Q: What does r2SCAN give for calcium chromate (Imma, orthorhombic)?
A: The volume is 13.9 A^3/atom.
In the lab, CaCrO4 (I41/amd) shows a volume of 13.89 Å³/atom (diffraction).